DFT results

| Formula | Symmetry | Functional | Remark | Average volume per atom [Å³/atom] | measured |
|---|---|---|---|---|---|
| ZrSnSiGeO8 | Pmmm | r2SCAN | - | 11 | - |
| PbAs$_{2}$O$_{6}$ | P$\bar{3}$1m, #162 | SevenNet-l3i5 (machine-learned potential) | - | 13 | - |
| Zr$_{6}$CN$_{5}$ | C2/m, #12 | r2SCAN | - | 12 | - |
| MoN | P63/mmc | r2SCAN | - | 10 | MoN (P63mc): volume = 10.01 Å³/atom (diffraction) |
| ordered Mg$_{0.75}$Zn$_{0.25}$S | Cmmm, #65 | PBEsol | - | 17 | - |
| Ta$_{5}$NbFe$_{7}$ | R3m, #160 | SevenNet-l3i5 (machine-learned potential) | - | 14 | - |
| ordered Sn$_{0.375}$Ge$_{0.375}$Si$_{0.25}$ | Fmm2, #42 | r2SCAN | - | 26 | - |
| BaZrAl$_{4}$Si$_{3}$Ge | Pm, #6 | PBE | - | 21 | - |
| TiVGeSi$_{3}$ | C2, #5 | PET-OMAD-S (machine-learned potential) | - | 14 | - |
| ScGaIn2O6 | R3 | r2SCAN | - | 12 | - |
| SnSi2O6 | C2 | rigid-ion Morse (force field) | doubtful: it relaxed to a cell whose proportions differ from the given one's by over 8% | 15 | - |
| α-Sn | - | PBE | - | 37 | volume = 34.19 Å³/atom (diffraction) |
| Sr5Ta2Nb2O15 | P-3m1 | SevenNet-l3i5+D3(BJ) (machine-learned potential) | - | 14 | - |
| SiGe | Cmc21 | GFN1-xTB (tight binding) | - | 23 | - |
| Na2HgO2 | I4/mmm | PBE | - | 16 | volume = 15.49 Å³/atom (diffraction) |
| Mo4GaSe8 | F-43m | SevenNet-l3i5 (machine-learned potential) | - | 21 | volume = 20.28 Å³/atom (300 K, diffraction) |
| 1T-HfSe$_{2}$ | P$\bar{3}$m1, #164 | SevenNet-l3i5+D3(BJ) (machine-learned potential) | - | 24 | - |
| ordered Cd$_{0.5}$Mg$_{0.5}$Te | P3m1, #156 | PBE | - | 35 | - |
| ordered Ge$_{0.5}$Si$_{0.5}$O$_{2}$ | P2$_{1}$/c, #14 | SevenNet-0+D3(BJ) (machine-learned potential) | - | 9 | - |
| ScAlGa | Imma, #74 | PBEsol | - | 17 | - |
| Ge$_{2}$Sb$_{2}$Te$_{5}$ | Cm, #8 | MACE-MPA-0 (machine-learned potential) | - | 32 | - |
| Ti4NiPt3Si4 | P-43m | PBE | - | 16 | - |
| TiNb$_{2}$N$_{3}$ | Cmcm, #63 | PBEsol | - | 10 | - |
| cubic TiS$_{2}$ | - | PET-OMat-S+D3(BJ) (machine-learned potential) | - | 18 | TiS2 (C2/m): volume = 39.12 Å³/atom (diffraction) |
| Cd$_{2}$ZnTe$_{3}$ | Pm, #6 | PBEsol+D3 | - | 31 | - |
| RbLaO$_{2}$ | R$\bar{3}$m, #166 | PBE | - | 20 | volume = 19.82 Å³/atom (diffraction) |
| rock-salt GeS | - | PBEsol | - | 19 | GeS (Pnma): volume = 20.48 Å³/atom (diffraction) |
| ordered Ga$_{0.5}$Al$_{1.5}$BN$_{3}$ | Cm, #8 | PET-OMAD-S+D3(BJ) (machine-learned potential) | - | 9 | - |
| BiSi$_{2}$NbO$_{8}$ | I$\bar{4}$m2, #119 | SevenNet-0 (machine-learned potential) | - | 12 | - |
| Al$_{6}$GaBAs$_{8}$ | P3m1, #156 | PBE | - | 22 | - |
| MgZn2Cd3O6 | Cm | PBE+D3 | - | 14 | - |
| SiO$_{2}$ | R32, #155 | PBE | - | 16 | SiO2 (P3221): volume = 12.56 Å³/atom (298 K, diffraction) |